First-principles data

crystal	space group	system	observed	theory	remark	highest spin moment of any atom [Bohr magnetons]
Ta3VO10	#6	Cl_O defect (site 3 of 10), doped with 5% chlorine	-	PBE	doubtful	0.760
Fe2PCl	-	freestanding sheet	-	WC	doubtful: differences from other cells or methods may come from unequal k-meshes, smearings or other settings	2.061
Suzuki-type Li6VCl8	-	-	-	rSCAN	-	2.643
K2MnS2	#72	-	ordered moment = 2.279 μB (orthorhombic K2MnS2 type, single crystal, for Mn, 4 K, single-crystal neutron diffraction)	RPBE	-	4.027
tavorite LiHFePO5	-	-	-	r2SCAN	not the ground state	4.229
MgFeF4	-	(100) film, about 10 Å thick ({110} on the underlying tetragonal axes), with Cl for the outermost F	-	r2SCAN	-	3.519
TiVO4	Cmmm	(100) surface, 12.8 Å film	-	LDA	doubtful: differences from other cells or methods may come from unequal k-meshes, smearings or other settings	0.637
ilmenite-type manganese titanate	-	-	ordered moment = 4.55 μB (powder, for Mn, 4.2 K, neutron diffraction)	PBE	-	4.315
CaCuF4	#140	-	-	r2SCAN	-	0.757
ordered NiHf0.5Ti0.5O3	#146	-	-	revPBE	-	1.577
M-yttrium tantalate	#15	Zr_Y defect, 1 in every 4 substituted	-	r²SCAN+rVV10	doubtful: differences from other cells or methods may come from unequal k-meshes, smearings or other settings	0.264
TiCl3 (titanium trichloride)	-	freestanding sheet	-	r2SCAN	-	0.811
thortveitite-type Mn2P2O7	C2/m	-	-	r2SCAN	not the ground state	4.197
LuAlO3 (LuAP)	#160	Zn_Lu defect, 1 in every 7 substituted	-	PBE	-	0.145
EuPb3Te4	#221	-	-	r2SCAN	-	6.544
wurtzite-stannite Cu2MnSiS4	-	-	ordered moment = 4.1 μB (for Mn, 2 K, neutron powder diffraction)	HSEsol	-	4.445